According to PBEsol, ordered InP0.5As0.5 in No. 156 has an atomic volume of 27 Å³ per atom.
Measurements on AuIn2 (Fm-3m) at ambient pressure find a volume of 22.91 Å³/atom (diffraction). At the r²SCAN level, fluorite-type AuIn2 (at 8 GPa) shows an atomic volume of 22 Å³ per atom.
According to PET-OMat-S (machine-learned potential), cubic perovskite CsCaBr3 in No. 221 has an atomic volume of 38 Å³ per atom.
When Li2Te (Fm-3m) at ambient pressure is measured, the volume is 22.93 Å³/atom (diffraction). According to PET-OMat-S (machine-learned potential), antifluorite Li2Te in Fm-3m (at 1.5 GPa) has an atomic volume of 22 Å³ per atom.
According to PBEsol, ordered Ba0.5Sr0.5 in No. 221 has an atomic volume of 55 Å³ per atom.
At the PET-OMAD-S (machine-learned potential) level, zinc-blende AlP in F-43m shows an atomic volume of 20 Å³ per atom.
According to r²SCAN, In2AlP2As in No. 119 has an atomic volume of 25 Å³ per atom.
Measurements on unstrained ZnS (F-43m) find a volume of 19.84 Å³/atom (diffraction). At the Stillinger-Weber (force field) level, zinc-blende ZnS in F-43m (+1% biaxial strain in the (001) plane) shows an atomic volume of 20 Å³ per atom.
At the PET-OMat-S (machine-learned potential) level, CuAu-I Ga0.5Al0.5As shows an atomic volume of 24 Å³ per atom.
At the r²SCAN level, RbN3 in No. 123 shows an atomic volume of 19 Å³ per atom.
In experiments on TiAg (P4/mmm), the volume is 17.17 Å³/atom (diffraction). According to r²SCAN, TiAg in P4/nmm has an atomic volume of 17 Å³ per atom.
In experiments on NbRu2Al (Fm-3m), the volume is 14.43 Å³/atom (diffraction). At the PBEsol level, NbRu2Al in No. 123 shows an atomic volume of 14 Å³ per atom.